Calculated properties

vdW-DF3-opt1 gives chalcopyrite GaAgSe2 (I-42d) a volume of 24.6 Å³ per atom. In the lab, GaAgSe2 (I-42d) shows a volume of 24.26 Å³/atom (diffraction). PET-OMAD-S (machine-learned potential) predicts that orthorhombic-I ZrO2 (Pbca) has a volume of 11.1 Å³ per atom. When ZrO2 (P21/c) is measured, the volume is 11.74 Å³/atom (diffraction).